Simulation summary

We ran vdW-DF2 on Fe3Y in R-3m and found that its net magnetization is 1.4 μ_B/atom. Measurements on Fe3Y (R-3m) find a net moment of 1.22 μB/atom (at a low temperature).
When chalcopyrite silver aluminium selenide is calculated with revTPSS, the a-axis length is 6.000 Å and the lattice parameter c is 10.912 Å. In the lab, it shows a = 5.968 Å.
We ran PBE0 on BaV2O6·H2O in P2_12_12_1 (r²SCAN-relaxed geometry) and found that its calculated Eg (direct) is 5.54 eV.
When L21 SnMnNi2 is calculated with B3LYP, the ΔHf is -0.2 eV per atom. In the lab, SnMnNi2 (Fm-3m) shows a formation enthalpy of -118.8 kJ/mol, or -0.3078 eV/atom (298 K, direct reaction calorimetry).
We ran rVV10 on Ba3Er2P4S16 in Pbcn and found that its cell volume per atom is 25 Å³/atom. In the lab, Ba3Er2P4S16 (Pbcn) shows a volume of 24.56 Å³/atom (293 K, diffraction).
When rutile ferrous fluoride is calculated with revPBE+D3 (remark: D3 may have made this false), the a-axis length is 4.710 Å and the lattice parameter c is 3.369 Å. In the lab, it shows a = 4.697, c = 3.309 Å (rutile).
When zinc-blende boron arsenide is calculated with DFT (PBEsol) (remark: without LO-TO splitting), the maximum zone-center phonon frequency (no LO-TO splitting) is 691 cm-1. Experimentally, BAs (F-43m) has a highest zone-centre phonon of 698 cm⁻¹ (zinc blende, single crystal, 294 K, Raman spectroscopy).
We ran vdW-DF3-opt2 on O'3-sodium nickelate in C2/m and found that its c33 is 197 GPa, its c44 is 69.1 GPa and its c66 is 80.7 GPa.
When NiLa in Cmcm is calculated with revPBE, the a-axis length is 3.894 Å, the cell parameter along the b axis is 11.028 Å and the lattice parameter c is 4.414 Å. When NiLa (Cmcm) is measured, a = 3.907, b = 10.81, c = 4.396 Å (on the paper's own axes).
When Nd10OSe14 in I4_1/acd is calculated with RPBE, the cell volume per atom is 27 Å³/atom. In the lab, it shows a volume of 25.10 Å³/atom (293 K, diffraction).
When perovskite ETO in Pm-3m is calculated with rev-vdW-DF2 (remark: in its own antiferromagnetic order), the net magnetization is 0.0 μ_B/atom. Experiment gives EuTiO3 (I4/mcm) a saturation moment per atom of 1.386 μB (powder, in a saturating field, 1.3 K, saturation magnetisation above 1.4 T).
When MnSn2 in I4/mcm is calculated with r2SCAN meta-GGA, the E_coh is 3.23 eV per atom.
When LaCuOTe in P4/nmm is calculated with SCAN, the cell volume per atom is 20 Å³/atom.
When dhcp lanthanum is calculated with vdW-DF-cx, the K0 is 28 GPa. In the lab, La (P63/mmc) shows a bulk modulus of 24 GPa (dhcp).
When LiBaB9O15 in R-3c (on the r2SCAN structure) is calculated with r2SCAN0, the calculated Eg (direct) is 8.42 eV.
We ran PBE0 on defect chalcopyrite HgIn2Te4 in I-4 and found that its cell volume per atom is 36 Å³/atom. Experiment gives HgIn2Te4 (I-4) a volume of 33.81 Å³/atom (diffraction).
When Be2C in Fm-3m is calculated with r2SCAN+D4, the isotropic modulus of rigidity is 247 GPa, the Young's modulus (isotropic average) is 532 GPa, the isotropic Poisson ratio ν is 0.0766, the c11 is 612 GPa, the c12 is 7.8 GPa and the c13 is 7.8 GPa. In experiments on it, the Young's modulus is 350 GPa (cubic, 293 K) and the Poisson's ratio is 0.1 (ceramic, 298 K, hot pressed, 92% dense, 90-96% pure).
We ran r2SCAN+D3 on LTB (Li2B4O7) in I4_1cd and found that its a-axis length is 9.397 Å and its lattice parameter c is 10.283 Å. Experiment gives it a = 9.479, c = 10.29 Å (298 K, X-ray diffraction).
When CsCl-type cesium bromide in Pm-3m is calculated with HSEsol, the c33 is 31.9 GPa, the c44 is 8.5 GPa and the c66 is 8.5 GPa. Experiment gives CsBr (Pm-3m) a C44 of 7.5 GPa (single crystal, 293 K, ultrasonic).
We ran DFT-LDA on siderite (ferrous carbonate) and found that its spin magnetic moment of Fe is 3.23 μ_B. In the lab, it shows an ordered moment of 5 μB (calcite type, for Fe, neutron diffraction).
We ran rev-vdW-DF2 on rock-salt europium(II) oxide and found that its K0 is 107 GPa. In the lab, it shows a bulk modulus of 97 GPa (halite, isothermal).
We ran r2SCAN0 on InCsTe2 in C2/c and found that its ΔHf is -1.0 eV per atom.
When orthorhombic LGSe is calculated with rVV10, the calculated E_gap is 1.8 eV. Experimentally, it has a band gap of 3.34 eV (single crystal, 298 K).
We ran DFT (PBEsol) on rock-salt rubidium fluoride in Fm-3m and found that its ΔHf is -2.7 eV per atom. In the lab, it shows a formation enthalpy of -557.7 kJ/mol (298 K).